formula  symmetry  case  functional  remark  result  measured
BaRh2Zn(11-20) surface  R3m, #160  6.6 Å film  HSE  -  work function 2.95 eV  -
MgTe  P42/mnm  -  HSE  -  volume 35.2 Å^3/atom  MgTe (P63mc): volume 32.42 Å³/atom (diffraction)
Mg2Ir3Zn6  -  (100) film, about 9 Å thick (on the ordered crystal's own axes), with Ca for the outermost Mg  r²SCAN  -  work function 3.18 eV  -
FeCuO  P4/nmm, #129  nanosheet, 1 layer  rVV10  not the ground state  total magnetic moment per atom 1.07 Bohr magnetons per atom  -
c-boron monoarsenide  -  phosphorus substituting for boron, 1 in 27  PET-OMat-S (machine-learned potential)  -  substitution energy E_sub 2.15 eV  -
Ti5CuNi2  I4/mmm  -  r2SCAN+rVV10  doubtful: the average over energy may be far from the value at the Fermi level itself, and can even change the other way  density of states within about 0.4 eV of the Fermi energy 1.445 states/eV per atom  -
LuVO3  Pnma  (001) surface, 5.1 Å film  rMS-RPBEl  doubtful: it includes the strain energy of another functional's geometry  surface energy γ 1.28 J m-2  -
L12 VPd3(111) surface  -  4.4 Å film  DFT-LDA  doubtful: it includes the strain energy of another functional's geometry  surface energy γ 2.11 J m-2  -
chalcopyrite zinc germanium diarsenide  -  -  HISS  -  theoretical maximum bandgap in the neighbourhood of the Fermi energy 1.508 eV; theoretical occupied-unoccupied gap 1.508 eV  band gap 1.15 eV
BaPdAlSi2  I-4m2, #119  rubidium substituting for barium, 1 in 5  r²SCAN  -  density of states within about 0.4 eV of the Fermi energy 0.281 states/eV per atom  -
Sr3Ga4(010) surface  Immm, #71  9.4 Å film  GGA-PBEsol  -  density of states within about 0.2 eV of the Fermi energy 0.736 states/eV per atom  -
FePt2Zn  P4/mmm  -  DFT-LDA  -  density of states within about 0.2 eV of the Fermi energy 0.512 states/eV per atom; mean Fermi velocity ⟨v_F⟩ 5.209 10⁵ m/s; near-E_F spin polarization -34.49 %; highest spin magnetic moment among all atomic sites 2.842 μ_B  -